Computed values

## UCo₃B₂ [P6/mmm, #191]
PBEsol, harmonic results
PBEsol frequency of the lowest zone-center optical mode (imaginary given as negative): 126 cm⁻¹
highest Γ-point phonon frequency without LO-TO splitting (PBEsol): 660 cm⁻¹
PBEsol-calculated frequency of the lowest-lying cell-doubling phonon (negative for an unstable mode): -131 cm⁻¹
GGA-PBEsol frequency of the leading phonon instability (negative, 0 if absent): -131 cm⁻¹
maximum phonon frequency (PBEsol): 720 cm⁻¹

## NiCuBe2 [Fm-3m]
r2SCAN results
electrical resistivity due to phonon scattering at room temperature in the direction of highest conductivity, calculated with r²SCAN: 5.33 micro-ohm cm
resistivity ratio of the least conductive to the most conductive direction at the r2SCAN level: 1
Ziman resistivity ρe-ph at T = 77 K: 0.60 micro-ohm cm
phonon-limited (1/ρ)(dρ/dT) at room temperature from r2SCAN: 0.412 % per K
electron transport lifetime τtr at room temperature (Drude model, r2SCAN): 12.5 fs
ħω_p (r²SCAN): 8.56 eV

## BaPdSn3 [I4mm]
PBEsol with the coupling to phonons results
electronic specific heat coefficient γ: 5.44 mJ/(mol K²)

## Ti₈In₄BN₃ [P3̄m1, #164]
r2SCAN+rVV10 results
magnetic moment per atom: 0.0 Bohr magnetons per atom

## Na₃Sb(AsF₆)₂F₆ [R3̄, #148]
r2SCAN results
calculated bandgap energy: 6.4 eV

## γ-GaSe
optB86b-vdW results
V/N: 25 Å3/atom
experiment: GaSe (P63/mmc): volume = 24.13 Å³/atom (diffraction)

## BaHSI [R3m, #160]
r2SCAN+rVV10 results
mass per unit volume: 3.71 g/cm³
cohesive energy Ec: 3.73 eV atom⁻¹

## LiSc₂H₃O₂ [R3m, #160]
r2SCAN results
V/N: 9 Å3/atom

## CaTaN₂ [P6₃/mmc, #194]
r2SCAN results
remark: the magnetic order is undecided
highest magnetic moment on any atom: 0.21 μB
saturation magnetisation μ_0M_s: 0.14 T
magnitude of the spin polarization at the Fermi level: 33 %
lowest energy among non-FM spin configurations, referenced to FM: 2.7 meV per magnetic atom

## Si₁₀N₁₃ [P6̄, #174]
r2SCAN+rVV10 with independent particles and HSE06's gap, where absorption reaches 1 per μm results
remark: by direct transitions alone, 0.30 eV above the indirect gap
optical absorption edge taken at α = 1 μm⁻¹: 5.60 eV

## antiperovskite K₃AuO
r2SCAN+rVV10 results
magnetic moment per atom: 0.0 Bohr magnetons per atom

## LiNiBe₂ [Fm3̄m, #225]
r2SCAN results
magnetic moment per atom: 0.0 Bohr magnetons per atom

## Li₂BaSrF₆ [Fm3̄m, #225]
DD-r2SCANH with spin-orbit coupling results
calculated bandgap energy: 12.0 eV

## O3-NiO₂
HSE06 results
calculated minimum direct energy gap: 2.91 eV

## Ba₂PdTe₄ [Immm, #71]
r2SCAN+rVV10, from the optical spectrum results
Drude plasma frequency: 3.73 eV

## Tl2TeO3 [P21/c]
r2SCAN+rVV10 results
V/N: 20 Å3/atom
experiment: Tl2TeO3 (Pban): volume = 20.17 Å³/atom (298 K, diffraction)